DFT results

## In2SeS, freestanding sheet
CHGNet 0.3.0 (machine-learned potential) results
remark: without LO-TO splitting
highest optical phonon frequency at Γ: 195 cm^-1

## GaSe, freestanding sheet, uniaxial strain ε_xx = +1%, x ∥ shortest lattice vector
PET-OMAD-S (machine-learned potential) results
remark: without LO-TO splitting
highest optical phonon frequency at Γ: 297 cm^-1

## In6PAs5 in P3m1
GFN1-xTB (tight binding) results
remark: without LO-TO splitting
highest optical phonon frequency at Γ: 335 cm^-1

## lonsdaleite Ge, +3.6% equibiaxial strain in (0001)
SevenNet-l3i5 (machine-learned potential) results
remark: without LO-TO splitting
highest optical phonon frequency at Γ: 215 cm^-1
expt.: unstrained Ge (4-layer polytype, P63/mmc): highest zone-centre phonon 299 cm⁻¹ (powder, Raman)

## In4Te2SeS in P3m1
SevenNet-0+D3(BJ) (machine-learned potential) results
remark: without LO-TO splitting
highest optical phonon frequency at Γ: 225 cm^-1

## CsPbBr2Cl in P4/mmm
AM05 results
remark: without LO-TO splitting
highest optical phonon frequency at Γ: 146 cm^-1

## In4Al2PSb5 in P3m1
SevenNet-0 (machine-learned potential) results
remark: without LO-TO splitting
highest optical phonon frequency at Γ: 309 cm^-1

## Sc4YN5 in R-3m
MACE-MPA-0 (machine-learned potential) results
remark: without LO-TO splitting
highest optical phonon frequency at Γ: 628 cm^-1

## Ir2Pt2GeSi3 in Pm
PET-OMat-S (machine-learned potential) results
remark: without LO-TO splitting
highest optical phonon frequency at Γ: 406 cm^-1

## Nb2CGe in P6_3/mmc, in the Nb2CIn lattice
PBEsol results
remark: without LO-TO splitting
highest optical phonon frequency at Γ: 620 cm^-1

## GeScSbSe2Te2 in I-4m2
SevenNet-0 (machine-learned potential) results
remark: without LO-TO splitting
highest optical phonon frequency at Γ: 169 cm^-1

## Fe6PtPd in P4/mmm
EAM (force field) results
remark: without LO-TO splitting
highest optical phonon frequency at Γ: 254 cm^-1

## CdZn4S5 in R3m
Stillinger-Weber (force field) results
remark: without LO-TO splitting
highest optical phonon frequency at Γ: 463 cm^-1

## TaOS in Cmmm
vdW-DF-C09 results
remark: without LO-TO splitting
highest optical phonon frequency at Γ: 637 cm^-1

## FeZn5Te6 in P3m1
PET-OMat-S (machine-learned potential) results
remark: without LO-TO splitting
highest optical phonon frequency at Γ: 190 cm^-1

## MgZn2Se3 in Imm2
SevenNet-l3i5 (machine-learned potential) results
remark: without LO-TO splitting
highest optical phonon frequency at Γ: 275 cm^-1